Simulation summary

Task: estimate the r2SCAN result for FeAs (iron monoarsenide) (space group #129).
Answer: largest atomic moment 2.84 μB, magnetisation 0.00 T, size of the spin polarisation at Fermi level 0.0 % and lead of parallel spins over the best other order -86.3 meV per magnetic atom
Experimentally, FeAs (MnP type, Pnma) has an ordered moment of 0.5 μB (for Fe, double-helical magnetic order).

Q: What does r2SCAN+rVV10 give for UPTe (space group #139)?
A: The largest atomic moment is 2.06 μB, the magnetisation is 0.00 T, the size of the spin polarisation at Fermi level is 0.0 % and the lead of parallel spins over the best other order is -45 meV per magnetic atom.
In the lab, it shows an ordered moment of 1.44 μB (for U, at liquid helium temperature, by neutron diffraction) and a saturation moment per atom of 0.4567 μB (5 K, spontaneous moment from easy-axis magnetisation).